Q: What does EAM (force field) give for FeNi7 (Fm-3m, No. 225)?
A: The compression modulus is 171 GPa.

Q: What does r²SCAN+rVV10 give for PtPd2NiSi4 (Pm, No. 6)?
A: The mean atomic volume is 14.1 A^3/atom.

Task: estimate the DFT-PBE result for a two-dimensional crystal of Sn5S9Se (remark: doubtful).
Answer: electron affinity χ 5.18 eV

Task: estimate the PET-MAD-S 1.6+D3(BJ) (machine-learned potential) result for CaF2 (P4/mmm, No. 123).
Answer: total energy with respect to the Pnma structure 224.6 meV/atom

Q: What does DFT-PBEsol give for Bi4O3S3 (P2/m, No. 10) (remark: doubtful)?
A: The hole eff. mass (directional harmonic avg.) is 0.233 m0.

Task: estimate the DFT (LDA) result for FeGa (Pm-3m, No. 221) (remark: without LO-TO splitting).
Answer: top zone-centre optical mode 271 cm^-1

Task: estimate the DFT-PBEsol result for cubic SrTiO3 (Pm-3m) (-1.6% uniaxial strain along [111]).
Answer: mean atomic volume 11.7 A^3/atom
Experimentally, unstrained SrTiO3 (Pm-3m) has a volume of 11.91 Å³/atom (diffraction).

Task: estimate the MACE-MPA-0+D3(BJ) (machine-learned potential) result for Y2ZrO5 (C2/c, No. 15) (biaxially strained by +2.25% in the (001) plane, cell otherwise fixed).
Answer: energy difference ΔE with respect to the unstrained lattice 15.49 meV/atom and direction-averaged in-plane stress σip (positive for tension) 7.264 GPa

Q: What does DFT-PBE give for PdCo5 (P-6m2, No. 187) (biaxially strained by +2.4% in the (11-20) plane, cell otherwise fixed)?
A: The magnetic moment per atom is 1.46 μB per atom.

Q: What does MACE-MPA-0 (machine-learned potential) give for BaAl2PbO6 (P4/mmm)?
A: The mean atomic volume is 11.8 A^3/atom.

Q: What does r²SCAN+rVV10 give for MgLaLuO4 (I4mm, No. 107)?
A: The electron effective mass is 0.54 m0.

Q: What does DFT-PBEsol give for Zr3Si (P4_2/n, No. 86)?
A: The density of states within about 0.4 eV of the Fermi energy is 0.969 states/eV per atom.